DFT results

- LiSr3Ca2YMg11N12 in Cm: r2SCAN meta-GGA volume 13.5 Å³ per atom
- CaLu5Sc5SiO18 in Pmc2_1: r²SCAN0 volume 12.5 Å³ per atom
- In3AsSe6 in P-1, without spin polarization: r²SCAN+rVV10 volume 25.7 Å³ per atom
- barium lanthanum yttrium oxide BaLaY4O8 in Pmn2_1: r2SCAN meta-GGA volume 15.1 Å³ per atom
- nickel molybdenum oxide Ni2MoO6 in Pbcn: r²SCAN+U volume 10.1 Å³ per atom
- Th-Pd-In compound Th6Pd16In7 in Fm-3m: r2SCAN meta-GGA volume 20.1 Å³ per atom
- chromium oxide CrO2 in Pa-3: r2SCAN meta-GGA volume 8.7 Å³ per atom [observed: CrO2 (P42/mnm): volume 9.50 Å³/atom (diffraction)]
- ScBO in P-3m1: r2SCAN meta-GGA volume 12.3 Å³ per atom
- strontium yttrium telluride SrY2Te4 in I-42d: r²SCAN+rVV10 volume 30.7 Å³ per atom
- scandium indium telluride ScInTe2 in I4/mcm: r²SCAN+rVV10 volume 32.6 Å³ per atom
- Cu16Zn8GeSi8Te15S16 in P1: r²SCANh volume 21.8 Å³ per atom
- lithium barium strontium phosphide Li4Ba3SrP4 in P-3m1: HSE06 hybrid DFT volume 24.5 Å³ per atom
- cesium scandium aluminum fluoride Cs3Sc2AlF12 in P-1: r2SCAN meta-GGA volume 17.0 Å³ per atom
- TiSeS in P63mc: r²SCAN+rVV10 volume 20.6 Å³ per atom
- hafnium titanium nitride Hf3Ti2N6 in R-3m: DFT (PBEsol) volume 11.6 Å³ per atom
- actinium hafnium niobium nitride AcHf2NbN4 in R-3m: r2SCAN meta-GGA volume 13.1 Å³ per atom
- Ta-Pd compound TaPd in P4/nmm: r2SCAN meta-GGA volume 16.4 Å³ per atom
- scandium niobium oxide ScNb2O6 in P2_1/c: r2SCAN meta-GGA volume 11.9 Å³ per atom
- magnesium zinc oxide Mg4ZnO5 in Cmcm: HSE06 hybrid DFT volume 9.4 Å³ per atom
- Os-Rh-Ir-Pt compound OsRh2Ir2Pt in P4mm: r2SCAN meta-GGA volume 14.2 Å³ per atom
- KAlAs2S5 in P1: r2SCAN meta-GGA volume 25.8 Å³ per atom
- Ga2(SeO4)3 in R-3: HSE06 hybrid DFT volume 13.8 Å³ per atom
- BaMg4Te4S in P2_13: r²SCAN+rVV10 volume 33.4 Å³ per atom
- titanium tin oxide TiSn27O42 in R3: rev-vdW-DF2 volume 17.3 Å³ per atom
- Ta16Au3C8Sb3 in Imm2: r2SCAN meta-GGA volume 15.2 Å³ per atom
- Nd3BeAlS7 in P63: r2SCAN meta-GGA volume 21.6 Å³ per atom
- Zr8C5O4 in Immm: r2SCAN meta-GGA volume 13.2 Å³ per atom
- gallium aluminum selenide GaAl2Se3 in P-3c1: r²SCAN+D4 volume 25.0 Å³ per atom
- LiAlSn2(BO3)4 in R-3: r2SCAN meta-GGA volume 9.2 Å³ per atom
- scandium titanium antimonide ScTiSb in P4/nmm: r2SCAN meta-GGA volume 21.0 Å³ per atom
- potassium lead molybdenum sulfide KPb12MoS14 in P1: r²SCAN+rVV10 volume 25.8 Å³ per atom
- TiSnB2O3N2 in P312: r2SCAN meta-GGA volume 14.9 Å³ per atom